Task: estimate the PBE+D3 result for Li2PbAl (space group P4/mmm) (remark: doubtful: the k-mesh, or the interpolation on it, may be too coarse).
Answer: DOS within ~0.2 eV of EF 0.279 states/eV per atom and mean Fermi speed 9.120 10⁵ m/s

Q: What does PBE give for tetragonal PbAl₂HfO₆ (space group P4/mmm) (remark: doubtful)?
A: The directionally averaged hole effective mass (harmonic mean) is 2.496 m0.

Q: What does PET-OMAD-S (machine-learned potential) give for CsSnBrI2 perovskite (space group P4/mmm) (-0.75% biaxial strain in the (001) plane)?
A: The mean atomic volume is 42.6 Å³ per atom.

Q: What does PET-OMAD-S (machine-learned potential) give for SnCSi6 (space group R3m)?
A: The E_form is 0.24 eV per atom.

Q: What does HSEsol give for tetragonal Ba₂SrHf₃O₉ (space group P4/mmm)?
A: The theoretical VBM–CBM gap is 4.98 eV.

Q: What does PBE give for SrCl2 (space group P42/mnm)?
A: The mean atomic volume is 34.3 Å³ per atom.
Measurements on SrCl2 (Fm-3m) find a volume of 28.23 Å³/atom (diffraction).

Task: estimate the GFN1-xTB (tight binding) result for trigonal NbWS₃Se (space group P3m1).
Answer: lowest zone-centre optic mode frequency (negative when imaginary) 12.71 cm⁻¹

Task: estimate the PET-MAD-S 1.6 (machine-learned potential) result for trigonal TaNb₄CrN₆ (space group P3m1) (-0.8% uniaxial strain along [11-20]).
Answer: mean atomic volume 10.4 Å³ per atom

Task: estimate the MACE-MPA-0 (machine-learned potential) result for orthorhombic NbO₂ (space group Pbca) (+2% biaxial strain in the (001) plane, other dimensions held).
Answer: energy relative to the unstrained structure 11.75 meV/atom and average in-plane normal stress (+ tensile, − compressive) 8.042 GPa

Task: estimate the r2SCAN result for tetragonal ZrS₂ (space group P4₂/nmc).
Answer: theoretical VBM–CBM gap 1.16 eV
As measured, ZrS2 (C6, P-3m1) has a band gap of 1.68 eV (indirect).

Q: What does PBE0@PBE give for monoclinic SnCSiO₆ (space group P2)?
A: The theoretical VBM–CBM gap is 5.11 eV.

Q: What does HSE06@PBE give for monoclinic ordered Ga₀.₃₇₅Al₀.₆₂₅N (space group Cm)?
A: The theoretical VBM–CBM gap is 4.59 eV.

Q: What does rev-vdW-DF2 give for HfZrCl8 (space group P2) (+3% biaxial strain in the (001) plane, other dimensions held) (remark: doubtful)?
A: The directionally averaged hole effective mass (harmonic mean) is 2.335 m0.

Task: estimate the PBE result for Pb3S2Se (space group P3m1) (at 4 GPa).
Answer: density 6.717 g/cm^3, avg. NN distance rNN 2.747 Å and mean distance between the lead site and the 4 closest atoms 2.836 Å

Q: What does LDA give for rhombohedral Li₂TaNbO₆ (space group R3)?
A: The theoretical direct band gap is 3.510 eV.

Task: estimate the MACE-MPA-0 (machine-learned potential) result for monoclinic Co₃Ni₂Si₁₀ (space group C2/m).
Answer: mean atomic volume 13.1 Å³ per atom